Simulation summary

Task: estimate the GGA-PBEsol result for Ba2HfZrO6 (P4/mmm).
Answer: static dielectric constant 53.7

Task: estimate the GGA-PBEsol result for carbon (#227) (+3% uniaxial strain along [001]).
Answer: static dielectric constant 5.8
As measured, unstrained C (diamond, Fd-3m) has a static permittivity of 5.7 (dc).

Q: What does GGA-PBE give for silicon nitride (#220) (on the lattice of Ge3N4)?
A: The static dielectric constant is 11.0.
Experiment gives unstrained Si3N4 (phase not stated) a static permittivity of 7 (298 K).

Task: estimate the GGA-PBEsol result for Na5Cl4Br (R-3m).
Answer: static dielectric constant 6.1

Task: estimate the r2SCAN meta-GGA result for antifluorite Li2Te (Fm-3m) (at 4 GPa).
Answer: static dielectric constant 7.0

Task: estimate the GGA-PBEsol result for Al2 In1 Sb3 (#44) (remark: doubtful).
Answer: static dielectric constant 15.4

Q: What does PBE+D3(BJ) give for Br2 Cu1 Li1 (#115) (-1.5% biaxial strain in the (001) plane)?
A: The static dielectric constant is 5.7.

Q: What does GGA-PBEsol give for indium disilicate (#12)?
A: The static dielectric constant is 9.4.

Task: estimate the DFT-LDA result for rhombohedral lanthanum aluminate (+0.8% uniaxial strain along [1-100]).
Answer: static dielectric constant 25.2
When unstrained LaAlO3 (rhombohedral perovskite, R-3c) is measured, the static permittivity is 23.4 (ceramic, 298 K, microwave frequency).

Task: estimate the GGA-PBEsol result for rutile germanium dioxide (#136) (+2.25% shear strain between [100] and [001]).
Answer: static dielectric constant 14.0
In the lab, unstrained GeO2 (P42/mnm) shows a static permittivity of 14.5 (single crystal, in the basal plane, infrared reflectance).

Task: estimate the GGA-PBEsol result for rock-salt NaF (Fm-3m).
Answer: static dielectric constant 5.2
Experimentally, NaF (Fm-3m) has a static permittivity of 4.92 (NaCl structure, 200 K).

Task: estimate the PBE+D3(BJ) result for CdI2-type magnesium bromide (+1% biaxial strain in the (0001) plane).
Answer: static dielectric constant 6.3